DFT results

Calculations on Al2In3P4Sb in R3m (+4.5% biaxial strain in (0001), no Poisson relaxation) with PBEsol yield a lowest zone-center optical phonon frequency (negative if imaginary) of 32.63 cm-1.
With PBEsol, we obtain for Al2BAs3 in P3m1 (-0.5% uniaxial strain along [0001]) (remark: without LO-TO splitting) a maximum zone-center phonon frequency (no LO-TO splitting) of 632 cm-1.
As measured, FeRbSe2 (C2/c) has an ordered moment of 2.66 μB (for Fe, by neutron diffraction). With r2SCAN0, we obtain for FeRbSe2 in C2/c a maximum local spin moment of 3.812 μ_B.
With r2SCAN, we obtain for Br6LiRb2Rh in P-3m1 (+3% [11-20] uniaxial strain) (remark: without LO-TO splitting) a maximum zone-center phonon frequency (no LO-TO splitting) of 287 cm-1.
Calculations on Bi2GaS6Sc in Pm with PBE0 yield a bulk elastic modulus of 33 GPa.
With OFR2, we obtain for Bi2Ge2S2Te3 in R3m (remark: doubtful: it includes the strain energy of another functional's geometry) a ΔEf of -0.16 eV/atom.
With HISS, we obtain for Ag4S2Se3Sn2Te in P1 a CBM effective mass of 0.15 m_e.
With PET-MAD-S 1.6 (machine-learned potential), we obtain for F6LiNaTi in P312 a Debye temperature (elastic) of 461.7 K.
Calculations on Fe3GaNi4 in P4/mmm with SevenNet-0 (machine-learned potential) yield a V/N of 11.6 Å3/atom.
Calculations on B2InP2Sb in P3m1 with r2SCAN yield a ΔEf of 0.17 eV/atom.
Calculations on AgGaSnY in Pmmm with PBEsol yield a V/N of 20.8 Å3/atom.
With PBEsol, we obtain for BeCd2SeTe2 in Imm2 a V/N of 27.7 Å3/atom.